First-principles data

CdSr2BaGe4Si (Cm); DFT (PBEsol); volume per atom 25.3 Å^3/atom
ScBS2O (Cc); DFT-LDA; volume per atom 14.0 Å^3/atom
NiCo2Si6 (I4/mmm); DFT (PBE); volume per atom 12.9 Å^3/atom
rock-salt MgSe (Fm-3m); MACE-MPA-0+D3(BJ) (machine-learned potential); volume per atom 19.9 Å^3/atom
Hf2Zr4CN5 (C2/m); DFT (PBEsol); volume per atom 11.8 Å^3/atom
TiHf3 (Imm2); PET-MAD-S 1.6 (machine-learned potential); volume per atom 21.4 Å^3/atom
NbCrSe4 (P2/m); rev-vdW-DF2; volume per atom 21.1 Å^3/atom
Ba (barium) (Im-3m); DFT-LDA; volume per atom 54.3 Å^3/atom [experiment: volume = 62.50 Å³/atom (5 K, diffraction)]
Ag3CsS2 (C2/m); DFT (PBEsol); volume per atom 23.1 Å^3/atom [experiment: volume = 24.09 Å³/atom (diffraction)]
CdMgSe2 (P3m1); DFT (PBEsol); volume per atom 27.8 Å^3/atom
LiNO3 (lithium nitrate) (R-3c); revPBE+D3(BJ); volume per atom 9.9 Å^3/atom
Cd3ZnO4 (Pmmm); r2SCAN meta-GGA; volume per atom 12.2 Å^3/atom
hexagonal antiperovskite Ba3NaN; DFT (PBEsol); volume per atom 41.2 Å^3/atom
LiS (lithium disulfide) (P6_3/mmc); MACE-MPA-0 (machine-learned potential); volume per atom 16.4 Å^3/atom
MnKP (P4/nmm); SevenNet-0 (machine-learned potential) (remark: not the ground state); volume per atom 25.6 Å^3/atom [experiment: volume = 23.36 Å³/atom (diffraction)]
W2NbTaZr4C8 (P-1); SevenNet-l3i5 (machine-learned potential); volume per atom 11.9 Å^3/atom
TaO2 (I41/amd); rev-vdW-DF2; volume per atom 11.8 Å^3/atom [experiment: TaO2 (I41/a): volume = 11.31 Å³/atom (diffraction)]
HfZrO4 (I-4m2); MACE-MPA-0 (machine-learned potential); volume per atom 14.6 Å^3/atom
HfZrFe4 (P-6m2); DFT (PBEsol); volume per atom 13.7 Å^3/atom
AgPd2Ti (Pmmn); DFT (PBE); volume per atom 15.8 Å^3/atom
Al5Ag (P2/m); r2SCAN meta-GGA; volume per atom 16.2 Å^3/atom
SnCdSrH2 (P3m1); PET-OMat-S (machine-learned potential); volume per atom 19.8 Å^3/atom
β-FeB (Pnma); DFT (PBE); volume per atom 8.0 Å^3/atom [experiment: volume = 8.23 Å³/atom (300 K, diffraction)]
Mo (Im-3m); DFT (PBEsol); volume per atom 15.3 Å^3/atom [experiment: volume = 15.58 Å³/atom (diffraction)]